DFT results

DFT (r2SCAN) run on tetragonal Au2Ba3H8 (space group I4/mmm) finished: average volume per atom = 14.9 A^3/atom
r2SCAN+U+rVV10 run on rhombohedral vanadium monoxide (space group R3m) finished: average volume per atom = 10.0 A^3/atom [measured: VO (Fm-3m): volume = 8.57 Å³/atom (diffraction)]
DFT (r2SCAN) run on Fe2Co2RhIr3 (space group P4/mmm) finished: average volume per atom = 13.3 A^3/atom
rev-vdW-DF2 run on monoclinic thiocyanogen (space group C2) finished: average volume per atom = 18.5 A^3/atom
DFT (r2SCAN) run on tetragonal CoCs6Se2Br5 (space group I-4m2) finished: average volume per atom = 36.4 A^3/atom
DFT (PBE) run on La4N2Se3 (space group C2/c) finished: average volume per atom = 25.7 A^3/atom
r2SCAN+rVV10 run on monoclinic Eu2P2O7 (space group C2/m) finished: average volume per atom = 14.5 A^3/atom
DFT (r2SCAN) run on monoclinic BBO (space group P21/c) finished: average volume per atom = 12.1 A^3/atom [measured: BaB2O4 (R3c): volume = 13.70 Å³/atom (153 K, diffraction)]
DFT (PBE) run on Gd2RhPd3Sn2 (space group P-4m2) finished: average volume per atom = 19.7 A^3/atom
DFT (PBE) run on Fe2CoB (space group Pnma) finished: average volume per atom = 9.7 A^3/atom
hybrid DFT (HSE06) run on trigonal CoLuTeO6 (space group P312) finished: average volume per atom = 11.5 A^3/atom
DFT (r2SCAN) run on trigonal LaNa3P2 (space group P-3m1) finished: average volume per atom = 22.4 A^3/atom
DFT (r2SCAN) run on rhombohedral VMgLi2H6 (space group R3) finished: average volume per atom = 8.9 A^3/atom
DFT (r2SCAN) run on NaFe3H6 (space group C2/m) finished: average volume per atom = 9.4 A^3/atom
DFT (PBE) run on MgBe2N2 (space group Fddd) finished: average volume per atom = 8.0 A^3/atom [measured: MgBe2N2 (P-3m1): volume = 7.70 Å³/atom (diffraction)]
DFT (r2SCAN) run on monoclinic tantalum oxide dichloride (space group C2/m) finished: average volume per atom = 21.1 A^3/atom
r2SCAN+U run on orthorhombic iron(II) phosphite (space group Cmc21) finished: average volume per atom = 11.5 A^3/atom
r2SCANh run on rutile TiO2 (space group P42/mnm) finished: average volume per atom = 10.3 A^3/atom [measured: volume = 10.39 Å³/atom (diffraction)]
DFT (r2SCAN) run on cubic iron digermanide (space group Fm-3m) finished: average volume per atom = 16.1 A^3/atom
DFT (r2SCAN) run on orthorhombic AgSrO2 (space group Cmcm) finished: average volume per atom = 15.9 A^3/atom
r2SCAN+rVV10 run on trigonal V6Nb11K11O48 (space group P-3m1) finished: average volume per atom = 14.2 A^3/atom
r2SCAN+U run on tetragonal NiBaNa2O4 (space group I-42m) finished: average volume per atom = 14.5 A^3/atom
r2SCAN+U run on Na2MnPdF6 (space group P21/c) finished: average volume per atom = 12.8 A^3/atom
DFT (r2SCAN) run on hexagonal LaKO2 (space group P63/mmc), spin-restricted finished: average volume per atom = 17.9 A^3/atom [measured: LaKO2 (R-3m): volume = 18.49 Å³/atom (diffraction)]